First-principles data

Formula, Symmetry, Functional, Remark, Result, measured
MgZnPt3Si, R3m, GGA-PBEsol, doubtful, density of states within about 0.2 eV of the Fermi level 0.188 states/eV per atom, -
six-layer hexagonal barium ruthenate, -, r²SCAN, -, volume 13.2 Å³ per atom, BaRuO3 (R-3m): volume = 13.78 Å³/atom (diffraction)
Ta2MoSe2Te4, "P3m1, no. 156", r2SCAN+rVV10, -, formation energy -0.43 eV per atom, -
ZnTi4In5, "P4/mmm, no. 123", HSE, -, formation energy -0.13 eV per atom, -